Calculated properties

Within r2SCAN, Ir2Ba3O9 (R-3c, no. 167) (calculated at 600 K) is found to have a lattice thermal conductivity of 1.1 W/(m K), a lattice contribution to thermal conductivity in the isotopically pure limit of 1.1 W/(m K), a κ_lat (grain size 100 nm) of 1.0 W/(m K), a phonon thermal diffusivity D_ph of 0.42 mm²/s, a volumetric specific heat at constant volume of 2.67 MJ/(m³ K) and an anharmonic linewidth/frequency (heat-capacity-weighted, %) of 4.4.
Within r2SCAN, AlH3 (aluminum trihydride) (R-3c, no. 167) (calculated at 300 K) is found to have a lattice thermal conductivity along the a axis of 87 W/(m K), a phonon thermal conductivity along b of 87 W/(m K) and a LTC along the c-axis of 140 W/(m K).
WNbBa2N5 (Cmc2_1, no. 36) (calculated at 600 K) was studied in r2SCAN, where its lattice thermal conductivity along the a axis equals 3.4 W/(m K), its phonon thermal conductivity along b equals 1.0 W/(m K) and its LTC along the c-axis equals 1.2 W/(m K).
Y3Sc2Ga3O12 (yttrium scandium gallium garnet) (Ia-3d, no. 230) (calculated at 600 K) was studied in r2SCAN, where its lattice thermal conductivity equals 2.9 W/(m K), its lattice contribution to thermal conductivity in the isotopically pure limit equals 3.3 W/(m K), its κ_lat (grain size 100 nm) equals 2.5 W/(m K), its phonon thermal diffusivity D_ph equals 0.92 mm²/s, its volumetric specific heat at constant volume equals 3.16 MJ/(m³ K) and its anharmonic linewidth/frequency (heat-capacity-weighted, %) equals 4.1.
Pr2O3 (dipraseodymium trioxide) (Ia-3, no. 206) (calculated at 300 K) was studied in r2SCAN, where its lattice thermal conductivity equals 9.3 W/(m K), its lattice contribution to thermal conductivity in the isotopically pure limit equals 9.3 W/(m K), its κ_lat (grain size 100 nm) equals 4.5 W/(m K), its phonon thermal diffusivity D_ph equals 4.7 mm²/s, its volumetric specific heat at constant volume equals 1.96 MJ/(m³ K) and its anharmonic linewidth/frequency (heat-capacity-weighted, %) equals 1.7.
Within r2SCAN, TiHf2Ba3O9 (P-3m1, no. 164) (calculated at 300 K) is found to have a lattice thermal conductivity of 6.0 W/(m K), a lattice contribution to thermal conductivity in the isotopically pure limit of 6.0 W/(m K), a κ_lat (grain size 100 nm) of 4.4 W/(m K), a phonon thermal diffusivity D_ph of 2.4 mm²/s, a volumetric specific heat at constant volume of 2.46 MJ/(m³ K) and an anharmonic linewidth/frequency (heat-capacity-weighted, %) of 2.2.
Within r²SCAN+U, V2HfBa3O9 (C2, no. 5) (calculated at 600 K) is found to have a lattice thermal conductivity of 2.8 W/(m K), a lattice contribution to thermal conductivity in the isotopically pure limit of 2.8 W/(m K), a κ_lat (grain size 100 nm) of 2.3 W/(m K), a phonon thermal diffusivity D_ph of 0.93 mm²/s, a volumetric specific heat at constant volume of 2.96 MJ/(m³ K) and an anharmonic linewidth/frequency (heat-capacity-weighted, %) of 5.0.
Ba2HOAt (C2/m, no. 12) (calculated at 300 K) was studied in r²SCAN+rVV10, where its lattice thermal conductivity equals 1.4 W/(m K), its lattice contribution to thermal conductivity in the isotopically pure limit equals 1.4 W/(m K), its κ_lat (grain size 100 nm) equals 1.1 W/(m K), its phonon thermal diffusivity D_ph equals 1.2 mm²/s, its volumetric specific heat at constant volume equals 1.19 MJ/(m³ K) and its anharmonic linewidth/frequency (heat-capacity-weighted, %) equals 2.5.
Mo4MnK4O15 (P-3, no. 147) (calculated at 300 K) was studied in r²SCAN+U, where its lattice thermal conductivity equals 0.93 W/(m K), its lattice contribution to thermal conductivity in the isotopically pure limit equals 0.93 W/(m K), its κ_lat (grain size 100 nm) equals 0.85 W/(m K), its phonon thermal diffusivity D_ph equals 0.46 mm²/s, its volumetric specific heat at constant volume equals 2.03 MJ/(m³ K) and its anharmonic linewidth/frequency (heat-capacity-weighted, %) equals 4.3.
Within r2SCAN, K2Li14Zr3O14 (Immm) (at 300 K) is found to have a lattice thermal conductivity of 2.7 W/(m K), a lattice contribution to thermal conductivity in the isotopically pure limit of 2.7 W/(m K), a κ_lat (grain size 100 nm) of 2.1 W/(m K), a phonon thermal diffusivity D_ph of 0.93 mm²/s, a volumetric specific heat at constant volume of 2.87 MJ/(m³ K) and an anharmonic linewidth/frequency (heat-capacity-weighted, %) of 4.1.
Within r2SCAN, MgLa4Si3O13 (P6_3, no. 173) (calculated at 600 K) is found to have a lattice thermal conductivity of 1.2 W/(m K), a lattice contribution to thermal conductivity in the isotopically pure limit of 1.3 W/(m K), a κ_lat (grain size 100 nm) of 1.2 W/(m K), a phonon thermal diffusivity D_ph of 0.44 mm²/s, a volumetric specific heat at constant volume of 2.84 MJ/(m³ K) and an anharmonic linewidth/frequency (heat-capacity-weighted, %) of 7.3.
WC-type niobium(III) nitride (calculated at 600 K) was studied in r2SCAN (remark: metallic, and in good metals electrons carry most of the heat; by PBEsol, their part is 24 W/(m K) at 300 K; the lattice part leaves out scattering by electrons, so may be too high), where its lattice thermal conductivity along the a axis equals 77 W/(m K), its phonon thermal conductivity along b equals 77 W/(m K) and its LTC along the c-axis equals 86 W/(m K).
ReSm2O5 (P4/n, no. 85) (calculated at 600 K) was studied in r2SCAN, where its lattice thermal conductivity along the a axis equals 2.2 W/(m K), its phonon thermal conductivity along b equals 2.2 W/(m K) and its LTC along the c-axis equals 2.4 W/(m K).
Within r2SCAN, LiScO2 (lithium scandium oxide) (I4_1/amd, no. 141) (calculated at 300 K) is found to have a lattice thermal conductivity of 5.7 W/(m K), a lattice contribution to thermal conductivity in the isotopically pure limit of 5.7 W/(m K), a κ_lat (grain size 100 nm) of 3.9 W/(m K), a phonon thermal diffusivity D_ph of 1.8 mm²/s, a volumetric specific heat at constant volume of 3.14 MJ/(m³ K) and an anharmonic linewidth/frequency (heat-capacity-weighted, %) of 6.5.
YSc3B4O12 (P-1, no. 2) (calculated at 300 K) was studied in r2SCAN, where its lattice thermal conductivity along the a axis equals 7.6 W/(m K), its phonon thermal conductivity along b equals 7.3 W/(m K) and its LTC along the c-axis equals 7.0 W/(m K).
Ba2OTe (P4/nmm, no. 129) (calculated at 600 K) was studied in r²SCAN+rVV10, where its lattice thermal conductivity equals 1.4 W/(m K), its lattice contribution to thermal conductivity in the isotopically pure limit equals 1.4 W/(m K), its κ_lat (grain size 100 nm) equals 1.3 W/(m K), its phonon thermal diffusivity D_ph equals 1.1 mm²/s, its volumetric specific heat at constant volume equals 1.29 MJ/(m³ K) and its anharmonic linewidth/frequency (heat-capacity-weighted, %) equals 6.7.
Within r2SCAN, SrAg2P4O12 (P4/nbm) (at 300 K) is found to have a lattice thermal conductivity along the a axis of 1.6 W/(m K), a phonon thermal conductivity along b of 1.6 W/(m K) and a LTC along the c-axis of 1.6 W/(m K).
Within r2SCAN, PdY2O4 (Pbca, no. 61) (calculated at 600 K) is found to have a lattice thermal conductivity along the a axis of 4.6 W/(m K), a phonon thermal conductivity along b of 5.5 W/(m K) and a LTC along the c-axis of 2.4 W/(m K).
Within r²SCAN+U, NiMn2Ti3(PO4)6 (R3) (at 300 K) is found to have a lattice thermal conductivity of 2.3 W/(m K), a lattice contribution to thermal conductivity in the isotopically pure limit of 2.3 W/(m K), a κ_lat (grain size 100 nm) of 1.8 W/(m K), a phonon thermal diffusivity D_ph of 1.1 mm²/s, a volumetric specific heat at constant volume of 2.21 MJ/(m³ K) and an anharmonic linewidth/frequency (heat-capacity-weighted, %) of 3.2.
Within r2SCAN, MnEuSbF (P4/nmm, no. 129) (calculated at 300 K) is found to have a lattice thermal conductivity of 3.8 W/(m K), a lattice contribution to thermal conductivity in the isotopically pure limit of 3.8 W/(m K), a κ_lat (grain size 100 nm) of 2.8 W/(m K), a phonon thermal diffusivity D_ph of 2.0 mm²/s, a volumetric specific heat at constant volume of 1.84 MJ/(m³ K) and an anharmonic linewidth/frequency (heat-capacity-weighted, %) of 1.5.
Within r2SCAN, AlTaO4 (aluminum orthotantalate) (P2_1/c, no. 14) (calculated at 300 K) is found to have a lattice thermal conductivity along the a axis of 7.9 W/(m K), a phonon thermal conductivity along b of 8.1 W/(m K) and a LTC along the c-axis of 11 W/(m K). Measurements on AlTaO4 (C2/m) find a thermal conductivity of 3.9 W/(m K) (polycrystal, 94.5% dense, 298 K, laser flash with DSC heat capacity).
Within r2SCAN, Al2Mg3N4 (C2/c, no. 15) (calculated at 600 K) is found to have a lattice thermal conductivity of 4.9 W/(m K), a lattice contribution to thermal conductivity in the isotopically pure limit of 4.9 W/(m K), a κ_lat (grain size 100 nm) of 4.2 W/(m K), a phonon thermal diffusivity D_ph of 1.4 mm²/s, a volumetric specific heat at constant volume of 3.46 MJ/(m³ K) and an anharmonic linewidth/frequency (heat-capacity-weighted, %) of 4.5.
beta-plumbic oxide (P4_2/mnm, no. 136) (calculated at 600 K) was studied in r2SCAN, where its lattice thermal conductivity equals 5.7 W/(m K), its lattice contribution to thermal conductivity in the isotopically pure limit equals 5.7 W/(m K), its κ_lat (grain size 100 nm) equals 4.7 W/(m K), its phonon thermal diffusivity D_ph equals 2.0 mm²/s, its volumetric specific heat at constant volume equals 2.78 MJ/(m³ K) and its anharmonic linewidth/frequency (heat-capacity-weighted, %) equals 4.8.
Within r²SCAN+U, V3ZnO7 (P-1, no. 2) (calculated at 300 K) is found to have a lattice thermal conductivity of 2.4 W/(m K), a lattice contribution to thermal conductivity in the isotopically pure limit of 2.4 W/(m K), a κ_lat (grain size 100 nm) of 2.1 W/(m K), a phonon thermal diffusivity D_ph of 0.88 mm²/s, a volumetric specific heat at constant volume of 2.73 MJ/(m³ K) and an anharmonic linewidth/frequency (heat-capacity-weighted, %) of 5.5.